{"formula": "KH", "sg": "Fm-3m", "xc": "rev-vdW-DF2", "mean atomic volume [Å^3/atom]": 22.3, "lab value": "volume = 23.15 Å³/atom (diffraction)"}
{"formula": "La₃B₂N₄", "sg": "Immm", "xc": "r2SCAN", "mean atomic volume [Å^3/atom]": 14.2}
{"formula": "Y₃Ru₂Ge₃", "sg": "Cmcm", "xc": "r2SCAN", "mean atomic volume [Å^3/atom]": 20.1}
{"formula": "Ba₃PtN", "sg": "Cmcm", "xc": "r2SCAN", "mean atomic volume [Å^3/atom]": 29.7}